Computed values

| formula | space group | case | method | remark | result | lab value |
|---|---|---|---|---|---|---|
| Sc2GeTe | P3m1 | P3m1 order with 38% unlike pairs | HSE06 | - | electronic density of states near the Fermi level (within about 0.4 eV) 0.241 states/eV per atom | - |
| rhombohedral In₇NAs₆ | R3m | biaxial ε_∥ = -1.6%, (0001) plane | PBEsol | - | strain energy per atom 5.021 meV atom⁻¹; ⟨σ_∥⟩ (tension positive) -1.897 GPa | - |
| InAl3Sb2As2 | R3m | -0.75% biaxial strain in the (0001) plane | r2SCAN | - | average volume per atom 27.1 Å3/atom | - |
| tetragonal MgCd₂Zn₂O₅ (magnesium cadmium zinc oxide) | I4̄m2 | (001) in-plane biaxial strain of +1.6%, no out-of-plane cell relaxation | PBEsol | - | strong optical absorption onset E_onset at 10 μm⁻¹ 2.096 eV; power reflection coefficient at 589 nm 14.48 %; 589 nm refractive index 2.094; imaginary refractive index (589 nm) 0.470; 193 nm refractive index 1.968; imaginary refractive index (193 nm) 0.653 | - |
| trigonal VSn₂Pt₂S₁₀ (vanadium tin platinum sulfide) | P3̄m1 | - | LDA | doubtful: it includes the strain energy of another functional's geometry | heat of formation -0.57 eV atom⁻¹ | - |
| trigonal Hf₂Pt₃Si₄ (hafnium platinum silicide) | P3̄m1 | - | N12 | - | average volume per atom 17.4 Å3/atom | - |
| monoclinic Fe₃CoPd₄ intermetallic | C2/m | - | PBEsol | - | average volume per atom 13.1 Å3/atom | - |
| tetragonal NaNbWO₆ (sodium niobium tungsten oxide) | P4̄2₁m | biaxial ε_∥ = -0.5%, (001) plane | GW (G₀W₀@HSE06) | - | calculated energy gap 4.34 eV | - |
| Ta3Rh5 | Cmmm | +2.4% biaxial strain in the (010) plane, other dimensions held | r2SCAN | doubtful | strain energy per atom 30.08 meV atom⁻¹ | - |
| orthorhombic V₅Ge (vanadium germanide) | Cmmm | biaxial ε_∥ = +0.75%, (100) plane | PBEsol | - | electronic density of states near the Fermi level (within about 0.2 eV) 0.938 states/eV per atom; strain energy per atom 1.203 meV atom⁻¹; ⟨σ_∥⟩ (tension positive) 1.910 GPa | - |
| μ-Nb₆Co₇ | R3̄m | under an applied pressure of 20 GPa | vdW-DF2 | - | electronic density of states near the Fermi level (within about 0.4 eV) 1.203 states/eV per atom; near-E_F spin polarization -0.53 %; largest atomic spin magnetic moment 0.205 μB | - |
| double perovskite Ba₂ZnMoO₆ | - | - | r2SCAN | - | strong optical absorption onset E_onset at 10 μm⁻¹ 2.994 eV; power reflection coefficient at 589 nm 19.07 %; 589 nm refractive index 2.551; imaginary refractive index (589 nm) 0.000; 193 nm refractive index 2.157; imaginary refractive index (193 nm) 0.622 | - |
| trigonal Sn₄Ge₂S₃Te₃ | P3m1 | - | r2SCAN | - | average volume per atom 27.2 Å3/atom | - |
| CaZrO3 | P4/mbm | - | PBEsol | - | compression modulus 159 GPa | CaZrO3 (Pnma): bulk modulus = 154 GPa (high-pressure diffraction) |
| trigonal FrKNaSb (francium potassium sodium antimonide) | P3̄m1 | - | PBEsol | - | compression modulus 12 GPa | - |
| triclinic Pd₂TeSeS₂ | P1 | - | HSE06 | - | calculated energy gap 1.18 eV | - |
| Sn3Ge12Si | R3m | -1.6% biaxial strain in the (0001) plane | HSE06 | - | average volume per atom 24.3 Å3/atom | - |
| trigonal barium disilicide | - | uniaxial [11̄00] strain of -3%, laterally clamped | HSE06 | - | electronic density of states near the Fermi level (within about 0.2 eV) 0.214 states/eV per atom; average Fermi velocity 6.728 10⁵ m/s | - |
| rhombohedral Pb₃HgZn₃S₇ (lead mercury zinc sulfide) | R3m | - | PET-OMat-S (machine-learned potential) | - | average volume per atom 27.0 Å3/atom | - |
| hexagonal BaAu₂Si (barium gold silicide) | P6₃/mmc | - | LDA | - | electronic density of states near the Fermi level (within about 0.2 eV) 0.445 states/eV per atom | - |
| monoclinic CCl₃F₃Si | C2/m | - | rVV10 | - | average volume per atom 20.2 Å3/atom | volume = 21.24 Å³/atom (diffraction) |
| trigonal Y₃Zn₂Ga intermetallic | P3̄m1 | - | r²SCAN+SOC | - | average volume per atom 22.7 Å3/atom | - |
| hexagonal ZrAgZn intermetallic | P6̄2m | - | r2SCAN | - | electronic density of states near the Fermi level (within about 0.2 eV) 0.757 states/eV per atom | - |
| orthorhombic manganese tetraboride (MnB₄) | Immm | biaxial ε_∥ = -1.2%, (100) plane | PBEsol | - | cell length a 2.948 Å; cell length b 4.534 Å; unit-cell parameter c 5.283 Å; crystallographic density D_x 4.618 g/cm³; average nearest-neighbor distance 1.755 Å; distance from boron to the closest atom in its first coordination shell 1.688 Å | unstrained MnB4 (monoclinic): density = 4.45 g/cm³ (theoretical density from lattice) |